Calculated properties

HfSSe (P3m1), -0.75% uniaxial strain along [1-100]
functional: PBE+D3(BJ)
total energy per atom referenced to zero strain: 0.541 meV per atom
uniaxial tensile stress (negative in compression): -0.950 GPa

PbS$_2$Se$_2$W (P2/m)
functional: rev-vdW-DF2
remark: doubtful
density of states within about 0.2 eV of the Fermi energy: 0.339 states/eV per atom

wurtzite mercury(II) selenide
functional: PBE+D3(BJ)
volume: 29.9 Å³/atom
measured: HgSe (F-43m): volume = 28.07 Å³/atom (diffraction)

Ni$_3$Ru$_3$Ta$_2$ (Pmmm)
functional: PET-OMat-S (machine-learned potential)
lowest q = 0 optical phonon frequency ν$_{opt}$ (minus sign if imaginary): 103.9 1/cm

A15 Mo$_3$Pt, -2.4% uniaxial strain along [111], other dimensions held
functional: PBEsol
density of states within about 0.2 eV of the Fermi energy: 0.960 states/eV per atom
total energy per atom referenced to zero strain: 10.52 meV per atom
uniaxial tensile stress (negative in compression): -9.358 GPa

Se$_4$SnZr, 2D form, +6% biaxial strain in its plane
functional: PBE
remark: without LO-TO splitting
top zone-centre optical mode: 214 1/cm

BMn$_4$MoP (Cmc2$_1$)
functional: PBE
maximum local spin moment: 2.570 μ_B

P$_4$Sn$_3$ (P6$_3$/m)
functional: PET-MAD-S 1.6 (machine-learned potential)
lowest q = 0 optical phonon frequency ν$_{opt}$ (minus sign if imaginary): -90.95 1/cm

ordered Hf$_{0.25}$Zr$_{0.5}$Ti$_{0.25}$O$_2$ (P$\bar{4}$m2)
functional: PBE
theoretical band gap E$_g$: 2.35 eV

Mg2ScPO2 (I4/mmm)
functional: SevenNet-l3i5 (machine-learned potential)
lowest q = 0 optical phonon frequency ν$_{opt}$ (minus sign if imaginary): -109.2 1/cm

B1 lithium chloride, +1% biaxial strain in the (110) plane
functional: LDA
lowest q = 0 optical phonon frequency ν$_{opt}$ (minus sign if imaginary): 205.1 1/cm

Al3As2Sb (P3m1), +4.5% shear strain between [11-20] and [1-100]
functional: PBE
orientationally averaged effective hole mass (harmonic average): 0.216 m_0
total energy per atom referenced to zero strain: 6.344 meV per atom
shearing stress: 1.750 GPa

In$_2$LiPd (Fm$\bar{3}$m)
functional: PBEsol
heat of formation: -0.49 eV atom⁻¹

ordered In$_{0.5}$Sc$_{0.25}$Al$_{0.25}$N (P3m1)
functional: PBEsol
theoretical minimum vertical band gap: 0.947 eV

PbGeAs2 (R3m), on the lattice of PbSiAs2
functional: PBEsol
density of states within about 0.2 eV of the Fermi energy: 0.421 states/eV per atom
mean Fermi velocity ⟨v$_F$⟩: 6.804 10⁵ m/s

WMo3SeTe7 (Pm), +2.4% biaxial strain in the (001) plane
functional: r2SCAN+D3(BJ)
volume: 25.6 Å³/atom

silicon(IV) oxide (SiO$_2$) (Ima2), -1.2% biaxial strain in the (001) plane
functional: PBEsol
longest center-to-vertex distance in the O coordination polyhedron: 1.624 Å
strain perpendicular to the (001) plane: -0.215 %

Co$_2$IrRh (P3m1)
functional: PBE
mean Fermi velocity ⟨v$_F$⟩: 3.515 10⁵ m/s
degree of spin polarisation around E$_F$: 3.36 %
maximum local spin moment: 1.733 μ_B

L10 iron palladium (P4/mmm), at 1.5 GPa
functional: MEAM (force field)
volume: 13.5 Å³/atom

B1 silver monochloride, -0.75% uniaxial strain along [110]
functional: PBEsol+D3
theoretical minimum vertical band gap: 3.122 eV
measured: unstrained AgCl (Fm-3m): smallest direct gap = 5.15 eV (single crystal, direct transition at zone centre)

Ge$_2$InSbSe$_5$ (P3m1)
functional: HSE06@PBE
theoretical minimum vertical band gap: 0.952 eV

PdPtSi$_2$ (Pmc2$_1$)
functional: PW91
density of states within about 0.2 eV of the Fermi energy: 0.255 states/eV per atom

PdSe2 (P63/mmc)
functional: TPSS
density of states within about 0.2 eV of the Fermi energy: 0.544 states/eV per atom

Bi$_3$K$_5$Sr$_2$ (I4/mmm)
functional: PBEsol
elastic constant C$_{44}$: 10.10 GPa
Poisson's ratio from the Hill-averaged bulk and shear moduli: 0.245
polycrystalline longitudinal elastic wave velocity v$_l$: 2.700 km/s
polycrystalline transverse sound velocity: 1.569 km/s
Debye temperature from elastic wave velocities: 147.0 K